Y2ZrAl6 [P6/mmm, #191] | DFT-PBEsol | resistivity ρ at 300 K 17.3 μΩ·cm
TiNbZn [Imm2, #44] | DFT-PBEsol | resistivity ρ at 300 K 26.6 μΩ·cm
Mg6IrAg2 [P-3m1, #164] | DFT-PBEsol | resistivity ρ at 300 K 9.3 μΩ·cm
BaCu2InS4 [I-42m, #121] | DFT-PBEsol (remark: doubtful) | resistivity ρ at 300 K 160.9 μΩ·cm
Pt4GaSi [P4/mmm, #123] | DFT-PBEsol | resistivity ρ at 300 K 3.0 μΩ·cm
BaCoRhGe2 [I-4m2] | DFT (r2SCAN) | resistivity ρ at 300 K 21.2 μΩ·cm
LaNi2Sn [R-3m, #166] | DFT-PBEsol | resistivity ρ at 300 K 30.3 μΩ·cm
BaAuGa3 [I4mm, #107] | DFT (r2SCAN) | resistivity ρ at 300 K 22.6 μΩ·cm
Mg3Pd2AuGa3 [P-62m] | DFT (r2SCAN) | resistivity ρ at 300 K 15.6 μΩ·cm
Hf2WAg [P4/mmm, #123] | DFT-PBEsol | resistivity ρ at 300 K 22.9 μΩ·cm
W3Mo2C5 [P-6m2] | DFT (r2SCAN) | resistivity ρ at 300 K 11.1 μΩ·cm
TiCu2Ga [P63/mmc, #194] | DFT (r2SCAN) | resistivity ρ at 300 K 40.0 μΩ·cm
Nb6RuAlC4 [P-6m2] | DFT-PBEsol | resistivity ρ at 300 K 64.8 μΩ·cm
LaCuZn2 [R3m, #160], using the LaPtZn2 cell parameters | DFT (r2SCAN) | resistivity ρ at 300 K 60.8 μΩ·cm
ordered Zr0.5Ti0.5GeSb [P4mm, #99] | DFT-PBEsol | resistivity ρ at 300 K 22.2 μΩ·cm
PtRh3 [P4/mmm, #123] | DFT-PBEsol | resistivity ρ at 300 K 6.2 μΩ·cm
ordered Ti0.5Hf0.5C [R-3m, #166] | DFT-PBEsol | resistivity ρ at 300 K 14.2 μΩ·cm
Sr2ZnGa3Al4 [P-4m2, #115], using the La2ZnGa3Al4 cell parameters | DFT (r2SCAN) | resistivity ρ at 300 K 25.1 μΩ·cm
LuPd2Sn [Fm-3m, #225], using the ScPd2Sn cell parameters | DFT (r2SCAN) | resistivity ρ at 300 K 34.4 μΩ·cm [experiment: unstrained LuPd2Sn (Fm-3m): resistivity = 64.4 μΩ cm (polycrystal, 300 K, ac van der Pauw four-probe)]
BaCuZn2 [R3m, #160] | DFT-PBEsol | resistivity ρ at 300 K 30.9 μΩ·cm
Zr2TiVN4 [P3m1] | DFT-PBEsol | resistivity ρ at 300 K 54.8 μΩ·cm
ordered Hf0.5Zr0.5B2 [Pmmm, #47], superlattice period 1 + 1 | DFT-PBEsol | resistivity ρ at 300 K 4.8 μΩ·cm
Hf2ZrRh [P4/mmm, #123] | DFT-PBEsol | resistivity ρ at 300 K 40.6 μΩ·cm
ScAlGa [Cmcm, #63], using the ScAlSi cell parameters | DFT-PBEsol | resistivity ρ at 300 K 22.7 μΩ·cm
ordered In0.5Al0.5Ag3 [P4/mmm, #123] | DFT (r2SCAN) | resistivity ρ at 300 K 6.4 μΩ·cm
Lu2TeS [R-3m] | DFT-PBEsol | resistivity ρ at 300 K 51.9 μΩ·cm
SrMgGaAl2 [Imm2, #44] | DFT (r2SCAN) | resistivity ρ at 300 K 13.8 μΩ·cm
BaInZn2Ge [Imm2, #44] | DFT (r2SCAN) | resistivity ρ at 300 K 28.3 μΩ·cm
SrMgZnAl2 [I-4m2, #119] | DFT-PBEsol | resistivity ρ at 300 K 14.9 μΩ·cm
La2GaSn [Amm2, #38] | DFT (r2SCAN) | resistivity ρ at 300 K 96.4 μΩ·cm
CaNi2As2 [P-3m1, #164] | DFT (r2SCAN) | resistivity ρ at 300 K 18.0 μΩ·cm
Ba2P [Fm-3m, #225] | DFT (r2SCAN) (remark: doubtful: two programs disagree under PBEsol) | resistivity ρ at 300 K 55.5 μΩ·cm